Calculated properties

Y$_{4}$PdO$_{7}$ (space group #2) | r²SCAN shifted to the HSE06 gap | static index of refraction (electronic only): 2.09 | optical dielectric constant: 4.36 | RI at 589 nm: 2.15 | Δn (long-wavelength limit): 0.211 | Δn at 589 nm: 0.273 | constringence: 21
Sr$_{4}$Nb$_{2}$O$_{9}$ (space group #71) | r²SCAN shifted to the HSE06 gap | static index of refraction (electronic only): 1.98 | optical dielectric constant: 3.92 | RI at 589 nm: 2.03 | Δn (long-wavelength limit): 0.016 | Δn at 589 nm: 0.018 | constringence: 30
KAgHgSe$_{2}$ (space group #12) | r²SCAN+rVV10 shifted to the HSE06 gap | static index of refraction (electronic only): 2.61 | optical dielectric constant: 6.81 | RI at 589 nm: 2.86 | Δn (long-wavelength limit): 0.649 | Δn at 589 nm: 0.725 | E$_{onset}$ (direct absorption, α = 1/μm): 0.95 eV
Ba$_{3}$U$_{2}$VS$_{9}$ (space group #164) | r²SCAN+rVV10 shifted to the HSE06 gap | static index of refraction (electronic only): 2.92 | optical dielectric constant: 8.52 | RI at 589 nm: 2.46 | Δn (long-wavelength limit): 0.055 | Δn at 589 nm: 0.436 | E$_{onset}$ (direct absorption, α = 1/μm): 1.48 eV
RbBr·H$_{2}$O (space group #51) | r²SCAN+rVV10 shifted to the HSE06 gap | static index of refraction (electronic only): 1.52 | optical dielectric constant: 2.32 | RI at 589 nm: 1.54 | Δn (long-wavelength limit): 0.044 | Δn at 589 nm: 0.046 | constringence: 43
GeS (space group P21/m) | r²SCAN+rVV10 shifted to the HSE06 gap | static index of refraction (electronic only): 3.67 | optical dielectric constant: 13.5 | RI at 589 nm: 4.46 | Δn (long-wavelength limit): 1.112 | Δn at 589 nm: 2.555 | E$_{onset}$ (direct absorption, α = 1/μm): 0.83 eV [measured: GeS (Pnma): refractive index 3.267 (at 589 nm), electronic permittivity 14.8 (along c)]
FeTiMoO$_{6}$ (space group #102) | r²SCAN+U shifted to the HSE06 gap | static index of refraction (electronic only): 2.82 | optical dielectric constant: 7.97 | RI at 589 nm: 3.02 | Δn (long-wavelength limit): 0.216 | Δn at 589 nm: 0.798 | E$_{onset}$ (direct absorption, α = 1/μm): 1.28 eV
LiYI4 (space group C2/m) | r²SCAN+rVV10 shifted to the HSE06 gap | static index of refraction (electronic only): 2.07 | optical dielectric constant: 4.28 | RI at 589 nm: 2.15 | Δn (long-wavelength limit): 0.071 | Δn at 589 nm: 0.090 | constringence: 17
lanthanum tungsten nitride (LaWN$_{3}$) (space group #26) | r²SCAN shifted to the HSE06 gap | static index of refraction (electronic only): 3.21 | optical dielectric constant: 10.3 | RI at 589 nm: 3.68 | Δn (long-wavelength limit): 0.382 | Δn at 589 nm: 0.747 | E$_{onset}$ (direct absorption, α = 1/μm): 1.98 eV
NaCaAs (space group #216) | r²SCAN+rVV10 shifted to the HSE06 gap | static index of refraction (electronic only): 2.47 | optical dielectric constant: 6.09 | RI at 589 nm: 2.84 | E$_{onset}$ (direct absorption, α = 1/μm): 2.43 eV | calculated optical absorption onset relative to E$_{g}$: 0.08 eV | E$_{onset}$ (direct absorption, α = 10/μm): 2.58 eV
C$_{10}$H$_{12}$N$_{2}$O$_{7}$ (space group #1) | r²SCAN+rVV10 shifted to the HSE06 gap | static index of refraction (electronic only): 1.68 | optical dielectric constant: 2.82 | RI at 589 nm: 1.71 | Δn (long-wavelength limit): 0.309 | Δn at 589 nm: 0.337 | constringence: 32
NbS$_{2}$Cl$_{2}$ (space group #12) | r²SCAN+rVV10 shifted to the HSE06 gap | static index of refraction (electronic only): 2.43 | optical dielectric constant: 5.90 | RI at 589 nm: 2.58 | Δn (long-wavelength limit): 0.226 | Δn at 589 nm: 0.331 | E$_{onset}$ (direct absorption, α = 1/μm): 2.88 eV
CsAtCl$_{2}$ (space group #166) | r²SCAN shifted to the HSE06 gap + SOC | static index of refraction (electronic only): 1.91 | optical dielectric constant: 3.64 | RI at 589 nm: 1.98 | Δn (long-wavelength limit): 0.481 | Δn at 589 nm: 0.564 | constringence: 16
Rb$_{2}$LaCeSe$_{4}$ (space group #10) | r²SCAN+rVV10 shifted to the HSE06 gap | static index of refraction (electronic only): 2.06 | optical dielectric constant: 4.26 | RI at 589 nm: 2.13 | Δn (long-wavelength limit): 0.095 | Δn at 589 nm: 0.112 | constringence: 22
AgSn(SO$_{4}$)$_{2}$ (space group #148) | r²SCAN shifted to the HSE06 gap | static index of refraction (electronic only): 1.93 | optical dielectric constant: 3.72 | RI at 589 nm: 1.92 | Δn (long-wavelength limit): 0.093 | Δn at 589 nm: 0.009 | E$_{onset}$ (direct absorption, α = 1/μm): 1.36 eV
SrPbO2 (space group P21/m) | r²SCAN+rVV10 shifted to the HSE06 gap | static index of refraction (electronic only): 2.15 | optical dielectric constant: 4.60 | RI at 589 nm: 2.25 | Δn (long-wavelength limit): 0.098 | Δn at 589 nm: 0.129 | constringence: 15
Ca$_{10}$InNb$_{5}$O$_{24}$ (space group #1) | r²SCAN shifted to the HSE06 gap | static index of refraction (electronic only): 2.03 | optical dielectric constant: 4.12 | RI at 589 nm: 2.08 | Δn (long-wavelength limit): 0.026 | Δn at 589 nm: 0.028 | constringence: 30
Th$_{4}$CmO$_{10}$ (space group #139) | r²SCAN shifted to the HSE06 gap | static index of refraction (electronic only): 2.22 | optical dielectric constant: 4.91 | RI at 589 nm: 2.20 | Δn (long-wavelength limit): 0.005 | Δn at 589 nm: 0.069 | E$_{onset}$ (direct absorption, α = 1/μm): 1.70 eV
Na$_{2}$YCuF$_{8}$ (space group #2) | r²SCAN shifted to the HSE06 gap | static index of refraction (electronic only): 1.51 | optical dielectric constant: 2.28 | RI at 589 nm: 1.54 | Δn (long-wavelength limit): 0.204 | Δn at 589 nm: 0.238 | constringence: 23
MgCd3(CO3)4 (space group R-3) | r²SCAN shifted to the HSE06 gap | static index of refraction (electronic only): 1.72 | optical dielectric constant: 2.97 | RI at 589 nm: 1.74 | Δn (long-wavelength limit): 0.190 | Δn at 589 nm: 0.201 | constringence: 56
potassium peroxide (K$_{2}$O$_{2}$) (space group #71) | r²SCAN shifted to the HSE06 gap | static index of refraction (electronic only): 1.56 | optical dielectric constant: 2.43 | RI at 589 nm: 1.58 | Δn (long-wavelength limit): 0.139 | Δn at 589 nm: 0.149 | constringence: 37
Sr2Bi2O2S3 (space group C2/m) | r²SCAN shifted to the HSE06 gap | static index of refraction (electronic only): 2.71 | optical dielectric constant: 7.35 | RI at 589 nm: 3.08 | Δn (long-wavelength limit): 0.706 | Δn at 589 nm: 1.079 | E$_{onset}$ (direct absorption, α = 1/μm): 2.23 eV
cubic antiperovskite Mg$_{3}$PN | r²SCAN shifted to the HSE06 gap | static index of refraction (electronic only): 2.77 | optical dielectric constant: 7.65 | RI at 589 nm: 3.04 | E$_{onset}$ (direct absorption, α = 1/μm): 2.52 eV | calculated optical absorption onset relative to E$_{g}$: 0.02 eV | E$_{onset}$ (direct absorption, α = 10/μm): 3.12 eV
CeOF (space group R-3m) | r²SCAN+U shifted to the HSE06 gap | static index of refraction (electronic only): 1.82 | optical dielectric constant: 3.31 | RI at 589 nm: 1.85 | Δn (long-wavelength limit): 0.029 | Δn at 589 nm: 0.034 | constringence: 35
KGaP2O7 (space group P2_1/c, no. 14) | r²SCAN shifted to the HSE06 gap | static index of refraction (electronic only): 1.59 | optical dielectric constant: 2.53 | RI at 589 nm: 1.60 | Δn (long-wavelength limit): 0.009 | Δn at 589 nm: 0.009 | constringence: 82
Na3Ho2BiO6 (space group C2/m) | r²SCAN shifted to the HSE06 gap | static index of refraction (electronic only): 1.99 | optical dielectric constant: 3.98 | RI at 589 nm: 2.05 | Δn (long-wavelength limit): 0.128 | Δn at 589 nm: 0.134 | constringence: 24
MgMn2I6 (space group C2/m) | r²SCAN+U+rVV10 shifted to the HSE06 gap | static index of refraction (electronic only): 2.13 | optical dielectric constant: 4.53 | RI at 589 nm: 2.21 | Δn (long-wavelength limit): 0.051 | Δn at 589 nm: 0.062 | constringence: 20
Ag$_{2}$CdCl$_{4}$ (space group #121) | r²SCAN+rVV10 shifted to the HSE06 gap | static index of refraction (electronic only): 1.84 | optical dielectric constant: 3.37 | RI at 589 nm: 1.88 | Δn (long-wavelength limit): 0.042 | Δn at 589 nm: 0.045 | constringence: 25
RhRuF$_{6}$ (space group #148) | r²SCAN shifted to the HSE06 gap | static index of refraction (electronic only): 2.20 | optical dielectric constant: 4.84 | RI at 589 nm: 2.45 | Δn (long-wavelength limit): 0.096 | Δn at 589 nm: 0.143 | E$_{onset}$ (direct absorption, α = 1/μm): 2.65 eV
Ca$_{4}$MgTe$_{5}$ (space group #166) | r²SCAN+rVV10 shifted to the HSE06 gap | static index of refraction (electronic only): 2.48 | optical dielectric constant: 6.15 | RI at 589 nm: 2.66 | Δn (long-wavelength limit): 0.004 | Δn at 589 nm: 0.006 | E$_{onset}$ (direct absorption, α = 1/μm): 3.44 eV
Cu$_{6}$GaO$_{8}$Cl (space group #225) | r²SCAN shifted to the HSE06 gap | static index of refraction (electronic only): 4.49 | optical dielectric constant: 20.1 | RI at 589 nm: 2.21 | E$_{onset}$ (direct absorption, α = 1/μm): 0.61 eV | calculated optical absorption onset relative to E$_{g}$: 0.00 eV | E$_{onset}$ (direct absorption, α = 10/μm): 0.68 eV
MnBrF (space group #11) | r²SCAN+U+rVV10 shifted to the HSE06 gap | static index of refraction (electronic only): 1.77 | optical dielectric constant: 3.14 | RI at 589 nm: 1.80 | Δn (long-wavelength limit): 0.042 | Δn at 589 nm: 0.047 | constringence: 36